{"formula": "Pd", "sg": "Fm-3m", "case": "-2% biaxial strain in the (001) plane", "lab value": "unstrained Pd (Fm-3m): volume = 14.71 Å³/atom (diffraction)", "xc": "GFN1-xTB (tight binding)", "average volume per atom [Å3/atom]": 15.8}
{"formula": "ZrSnSe4", "case": "atomically thin sheet, +0.75% biaxial strain in its plane", "xc": "revPBE", "energy difference ΔE with respect to the unstrained lattice [meV per atom]": 1.011, "average in-plane stress (tensile positive) [N/m]": 0.495}
{"formula": "CaLa2Sc", "sg": "P-3m1", "xc": "optB88-vdW", "remark": "without LO-TO splitting", "highest optical phonon frequency at Γ [cm⁻¹]": 145}
{"formula": "Zn2Sb", "sg": "P4/nmm", "xc": "GGA-PBEsol", "N(E) within ~0.2 eV of EF [states/eV per atom]": 0.369}
{"formula": "Ru", "sg": "Im-3m", "xc": "EAM (force field)", "E − E_fcc [meV per atom]": 64.13}
{"formula": "LaPtSn", "sg": "F-43m", "xc": "LDA", "remark": "doubtful: it includes the strain energy of another functional's geometry", "formation energy from the elements [eV per atom]": -0.91}
{"formula": "SnBi", "sg": "I-4m2", "case": "+3.6% biaxial strain in the (100) plane, other dimensions held", "xc": "GGA-PBEsol", "average nearest-neighbour interatomic distance [Å]": 3.213, "shortest Bi nearest-neighbour distance [Å]": 3.213, "longest Bi–X distance (X = first-shell neighbor) [Å]": 3.353}
{"formula": "ordered Cd0.5Zn0.5S", "sg": "P3m1", "case": "+2% uniaxial strain along [0001], other dimensions held", "xc": "GGA-PBEsol", "average nearest-neighbour interatomic distance [Å]": 2.400, "shortest Zn nearest-neighbour distance [Å]": 2.336, "longest Zn–X distance (X = first-shell neighbor) [Å]": 2.390}
{"formula": "magnesite (magnesium carbonate)", "sg": "R-3c", "case": "+3.6% uniaxial strain along [11-20]", "lab value": "unstrained MgCO3 (R-3c): volume = 9.32 Å³/atom (diffraction)", "xc": "PET-OMat-S (machine-learned potential)", "average volume per atom [Å3/atom]": 9.8}
{"formula": "SnSSe", "case": "atomically thin sheet", "xc": "HSEsol", "remark": "doubtful", "ionization potential [eV]": 6.07}
{"formula": "TaPtTe4", "sg": "P2/m", "xc": "SCAN", "N(E) within ~0.2 eV of EF [states/eV per atom]": 0.555}
{"formula": "cubic double perovskite Sr2AlSbO6", "xc": "r²SCAN", "remark": "doubtful", "mh* (harmonic average over directions) [m_0]": 0.955}
{"formula": "MnFe2Ni9", "sg": "P4/mmm", "xc": "r²SCAN", "N(E) within ~0.4 eV of EF [states/eV per atom]": 0.549, "near-EF spin polarization [%]": -45.31, "largest atomic spin magnetic moment [μ_B]": 3.690}
{"formula": "ordered Hf0.5Zr0.5O2", "sg": "Pc", "case": "at 4.5 GPa", "xc": "GGA-PBE", "longest Hf–X distance (X = first-shell neighbor) [Å]": 2.237, "relative change in volume ΔV/V0 [%]": -2.487}
{"formula": "AuAgGa2", "sg": "Fm-3m", "xc": "LDA+SOC", "N(E) within ~0.2 eV of EF [states/eV per atom]": 0.363, "average band velocity magnitude at EF [10⁵ m/s]": 11.01}
{"formula": "Li2PNbS6", "sg": "R3", "case": "+2% uniaxial strain along [1-100]", "xc": "GW (G₀W₀@PBE)", "computed minimum direct energy gap [eV]": 1.598}
{"formula": "ZnPb3O4", "sg": "I4mm", "xc": "MACE-MPA-0+D3(BJ) (machine-learned potential)", "minimum optical phonon frequency ω_min at the Γ point (imaginary modes negative) [cm⁻¹]": 62.32}
{"formula": "rhombohedral lithium niobate", "sg": "R3c", "case": "at 3 GPa", "lab value": "LiNbO3 (R3c) at ambient pressure: volume = 10.55 Å³/atom (diffraction)", "xc": "GGA-PBE", "average volume per atom [Å3/atom]": 10.7}
{"formula": "mullite-type Bi2Al4O9", "case": "-2% biaxial strain in the (001) plane", "lab value": "unstrained Bi2Al4O9 (Pbam): volume = 11.91 Å³/atom (300 K, diffraction)", "xc": "PET-MAD-S 1.6 (machine-learned potential)", "average volume per atom [Å3/atom]": 11.6}
{"formula": "Al7P3As4", "sg": "C2", "case": "-2% biaxial strain in the (001) plane", "xc": "GGA-PBE", "remark": "doubtful", "electron effective mass [m_0]": 0.33}
{"formula": "TiMoCo4", "sg": "F-43m", "case": "+1% uniaxial strain along [111]", "xc": "GGA-PBEsol", "average volume per atom [Å3/atom]": 11.8}
{"formula": "boron nitride", "sg": "Fmm2", "case": "-1.2% uniaxial strain along [100]", "lab value": "unstrained BN (F-43m): volume = 5.91 Å³/atom (diffraction)", "xc": "r2SCAN+rVV10", "average volume per atom [Å3/atom]": 8.8}
{"formula": "InGa2As3", "sg": "C222", "xc": "HSE", "computed band-gap energy [eV]": 0.89}
{"formula": "tetragonal molybdenum digermanide", "xc": "GGA-PBE", "N(E) within ~0.2 eV of EF [states/eV per atom]": 0.253, "average band velocity magnitude at EF [10⁵ m/s]": 3.867}
{"formula": "CoPt3Si4", "sg": "I4mm", "xc": "GGA-PBE", "N(E) within ~0.2 eV of EF [states/eV per atom]": 0.192}
{"formula": "MgGe3O7", "sg": "C2", "xc": "GGA-PBEsol", "average volume per atom [Å3/atom]": 11.2}
{"formula": "YHfRu2", "sg": "P4/mmm", "case": "-1.2% biaxial strain in the (001) plane", "xc": "GGA-PBE", "N(E) within ~0.2 eV of EF [states/eV per atom]": 0.413, "average band velocity magnitude at EF [10⁵ m/s]": 6.829, "energy difference ΔE with respect to the unstrained lattice [meV per atom]": 5.756, "average in-plane normal stress (+ tensile, − compressive) [GPa]": -3.880}
{"formula": "AlB3N3P", "sg": "Pmm2", "xc": "PBE+D3(BJ)", "remark": "doubtful", "electron effective mass [m_0]": 0.57}
{"formula": "CdMnCl4", "case": "atomically thin sheet, +2% uniaxial strain in its plane, at right angles to a shortest lattice vector, other dimensions held", "xc": "GGA-PBE", "ionization potential [eV]": 6.50}
{"formula": "TaNbO5", "sg": "P2/m", "xc": "GGA-PBEsol", "computed minimum direct energy gap [eV]": 2.434}
{"formula": "perovskite sodium magnesium fluoride", "sg": "Pnma", "case": "+3% uniaxial strain along [100]", "xc": "GGA-PBEsol", "computed band-gap energy [eV]": 6.76}
{"formula": "selenium", "sg": "P3121", "case": "+3% biaxial strain in the (0001) plane", "lab value": "unstrained Se (trigonal, P3121): hole mass = 1.4 m_e (density-of-states)", "xc": "PBEsol+D3(BJ)", "mh* (harmonic average over directions) [m_0]": 0.187, "energy difference ΔE with respect to the unstrained lattice [meV per atom]": 4.566, "average in-plane normal stress (+ tensile, − compressive) [GPa]": 1.263}